DFT results

Task: estimate the HSE06 result for GaMo4S8 in F-43m.
Answer: lattice constant a 9.739 Å
When it is measured, a = 9.73 Å (single crystal, X-ray diffraction).

Task: estimate the HSE06 result for defect chalcopyrite ZnGa2Se4.
Answer: atomic volume 24 Å^3/atom

Q: What does BLYP give for monoclinic MgWO4?
A: The atomic volume is 12 Å^3/atom.
Experimentally, it has a volume of 11.00 Å³/atom (diffraction).

Task: estimate the LAK result for Mn3B4 in Immm.
Answer: spin moment at the Mn site 2.78 μB
Measurements on it find an ordered moment of 0.44 μB (orthorhombic, for Mn, 4.2 K, Mn II site).

Task: estimate the r2SCANh result for monoclinic CsH2PO4 in P21/m.
Answer: theoretical bandgap 6.9 eV

Task: estimate the LDA result for Tl2Te in C2/c.
Answer: lattice constant a 15.353 Å, length of lattice vector b 8.748 Å, c-axis lattice parameter 30.381 Å and unit cell parameter beta 100.64 degrees

Task: estimate the revPBE+D3 result for B2 CoAl in Pm-3m.
Answer: lattice constant a 2.805 Å
Experiment gives it a = 2.86 Å.

Q: What does HSE06 give for KBaB5O9 in P21/c?
A: The heat of formation is -2.7 eV/atom.

Task: estimate the PBE+U result for CaFeSi2O6 in C2/c.
Answer: aggregate shear modulus 40.5 GPa, Young's modulus (isotropic average) 106 GPa, isotropic Poisson's ratio 0.314, second-order elastic constant C11 178 GPa, second-order elastic constant C12 70.6 GPa and second-order elastic constant C13 54.4 GPa
When it is measured, the shear modulus is 61 GPa (hedenbergite).

Q: What does LDA give for body-centered tetragonal NbO2 in I41/a?
A: The atomic volume is 11 Å^3/atom.
In experiments on NbO2 (I41/a), the volume is 11.59 Å³/atom (diffraction).

Q: What does AM05 give for Td-WTe2 (remark: it relaxed far from the starting structure; the same as without the splitting, since it is a metal in AM05)?
A: The frequency of the highest optical mode at Γ with LO–TO splitting is 245 1/cm.

Q: What does r2SCAN give for GaSb-I (on the r2SCAN+D4 structure)?
A: The ε_inf is 15.2.
As measured, it has an electronic permittivity of 14.4 (cubic).

Q: What does rev-vdW-DF2 give for Ba4Ag3Ge20 in Pm-3n?
A: The longitudinal sound speed is 3.80 km/s, the shear wave velocity is 1.93 km/s and the Debye temperature is 222 K.
In experiments on Ba4Ag3Ge20 (Pm-3n), the Debye temperature is 323 K (type-I clathrate, calorimetric, heat capacity).

Q: What does RPA give for C15 TaV2 in Fd-3m (on the r2SCAN structure)?
A: The K_0 is 193 GPa.
As measured, it has a bulk modulus of 194 GPa (C15, 298 K).

Q: What does B3LYP give for rock-salt NaCl in Fm-3m?
A: The K_0 is 24 GPa.
Experimentally, it has a bulk modulus of 24 GPa (300 K).

Q: What does BEEF-vdW give for defect chalcopyrite CdIn2Te4 in I-4?
A: The atomic volume is 38 Å^3/atom.
Experiment gives CdIn2Te4 (I-4) a volume of 34.10 Å³/atom (diffraction).

Q: What does r2SCANh give for Nb2SnC MAX phase in P63/mmc?
A: The lattice constant a is 3.257 Å and the c-axis lattice parameter is 13.719 Å.
Experimentally, Nb2SnC (P63/mmc) has a = 3.243, c = 13.774 Å (293 K, powder XRD).

Task: estimate the BLYP result for full-Heusler Co2TiSn.
Answer: magnetic moment per atom 0.5 μB per atom
In experiments on Co2TiSn (Fm-3m), the saturation moment per atom is 0.49 μB (full Heusler).

Q: What does RPBE give for α-CaB4O7?
A: The theoretical bandgap is 5.7 eV.

Task: estimate the OFR2 result for zinc-blende CuF.
Answer: atomic volume 13 Å^3/atom

Q: What does r2SCAN0 give for magnetoplumbite-type SrFe12O19?
A: The theoretical bandgap is 4.1 eV.
When it is measured, the smallest direct gap is 1.7 eV.

Task: estimate the BEEF-vdW result for BaMn2As2 in I4/mmm.
Answer: atomic volume 23 Å^3/atom

Task: estimate the PBE result for B2 TlCl (remark: too near zero to be told from an imaginary frequency).
Answer: transverse optical phonon frequency at the Γ point 17.9 1/cm
Experiment gives it a zone-centre TO phonon of 7.5 meV (CsCl type, 4 K).

Q: What does r2SCAN give for filled skutterudite CeRu4P12?
A: The atomic volume is 15 Å^3/atom.